SrGe2 (I41/amd, No. 141), no spin / DFT (r2SCAN) / average volume per atom: 25.4 Å³ per atom; vs experiment: SrGe2 (P-3m1): volume 25.11 Å³/atom (diffraction)
Ca2AlNbO6 (P21/c) / DFT (r2SCAN) / average volume per atom: 11.1 Å³ per atom
MgCd7Te8 (F-43m, No. 216) / HSEsol / average volume per atom: 34.0 Å³ per atom
Sr3Ga2Ge4O14 (C2, No. 5) / hybrid DFT (HSE06) / average volume per atom: 13.1 Å³ per atom